Nd4FeGa12 [Im-3m] | DFT (PBE) | V/N 19.9 Å³/atom
tetragonal RuHfBa2O6 [P4/mmm], +0.8% isotropic strain within the (001) plane | r2SCAN meta-GGA (remark: not the ground state) | V/N 13.8 Å³/atom
orthorhombic V3TaO8 [Amm2], +1% strain applied along the [010] axis | MACE-MPA-0 (machine-learned potential) | V/N 13.2 Å³/atom
cubic Ni16Mn6As7 [Fm-3m] | DFT (PBE) | V/N 12.5 Å³/atom; vs observed: volume = 12.77 Å³/atom (diffraction)
Zr2CN [Pmmn] | r2SCAN meta-GGA | V/N 12.6 Å³/atom
cubic InF3 [Fm-3m] | r2SCAN meta-GGA | V/N 9.8 Å³/atom; vs observed: InF3 (R-3c): volume = 15.19 Å³/atom (diffraction)
cubic InCo4AgS8 [F-43m], pressurized to 4 GPa | PW91 | V/N 16.5 Å³/atom
rhombohedral FeBi2ScO6 [R3], +0.5% isotropic strain within the (0001) plane | DFT (PBE) | V/N 13.7 Å³/atom
cubic NbN [Fm-3m] | r2SCAN meta-GGA | V/N 10.7 Å³/atom; vs observed: volume = 10.57 Å³/atom (diffraction)
orthorhombic MoWHf2Si8 [Cmm2] | DFT-LDA | V/N 14.3 Å³/atom
Ba2CaOsO6 [Fm-3m], +1% biaxial strain in the (111) plane | PET-OMat-S (machine-learned potential) (remark: not the ground state) | V/N 15.3 Å³/atom; vs observed: unstrained Ba2CaOsO6 (Fm-3m): volume = 14.60 Å³/atom (diffraction)
tetragonal MgCd2Te3 [I-4m2] | DFT (PBE) | V/N 35.4 Å³/atom
monoclinic Zr3Hf2Se10 [C2/m], -0.75% strain applied along the [010] axis | DFT (PBE) | V/N 22.3 Å³/atom
tetragonal Ge2TeS [P4/mmm] | r2SCAN meta-GGA | V/N 23.4 Å³/atom
monoclinic MnBO3 [C2/c] | PBE+U | V/N 9.5 Å³/atom
orthorhombic AlB5P6 [Amm2], pressurized to 3 GPa | GFN1-xTB (tight binding) | V/N 15.7 Å³/atom
monoclinic NbHfO4 [P2_1/m] | SevenNet-l3i5 (machine-learned potential) (remark: doubtful: it relaxed to a cell whose proportions differ from the given one's by over 8%) | V/N 11.4 Å³/atom
hexagonal TiTa2N3 [P-6] | optB88-vdW | V/N 11.2 Å³/atom
GeSi3C4 [Cm] | PET-OMAD-S (machine-learned potential) | V/N 10.7 Å³/atom
orthorhombic Al4CuPt [Cmmm], pressurized to 6 GPa | EAM (force field) | V/N 16.1 Å³/atom
N-phase NbNaO3, +0.75% strain applied along the [0001] axis | vdW-DF2 | V/N 12.9 Å³/atom; vs observed: unstrained NbNaO3 (R3c): volume = 11.93 Å³/atom (84 K, diffraction)
perite BiPbO2Cl, -2% isotropic strain within the (100) plane | DFT (PBEsol) | V/N 18.6 Å³/atom; vs observed: unstrained BiPbO2Cl (Cmcm): volume = 19.49 Å³/atom (diffraction)
Cu2CrGeO5 [P4/nmm] | PBE+U | V/N 11.3 Å³/atom
trigonal ReWSe2Te2 [P3m1] | optB88-vdW | V/N 24.3 Å³/atom
rhombohedral TiSnC2 [R-3m] | DFT (PBEsol) | V/N 11.6 Å³/atom
monoclinic In2Ag2SeTe3 [C2], -1.2% isotropic strain within the (001) plane | PET-MAD-S 1.6+D3(BJ) (machine-learned potential) | V/N 31.6 Å³/atom
hcp Mg [P6_3/mmc], -2.4% isotropic strain within the (11-20) plane | DFT (PBE) | V/N 22.2 Å³/atom; vs observed: unstrained Mg (P63/mmc): volume = 23.79 Å³/atom (diffraction)
orthorhombic CoFe4 [Fmmm], -1% strain applied along the [010] axis | MACE-MPA-0 (machine-learned potential) | V/N 11.7 Å³/atom
In2O3 [Pbcn] | DFT (PBEsol) | V/N 12.3 Å³/atom; vs observed: In2O3 (R-3c): volume = 12.61 Å³/atom (diffraction)
rutile NiF2 [P4_2/mnm] | DFT-LDA | V/N 10.3 Å³/atom; vs observed: volume = 11.11 Å³/atom (diffraction)
rhombohedral GaPtOsMn [R3m], +4.5% strain applied along the [0001] axis | DFT (PBE) | V/N 14.6 Å³/atom
rhombohedral Cd2AsI [R3m], pressurized to 2 GPa | DFT-LDA | V/N 28.0 Å³/atom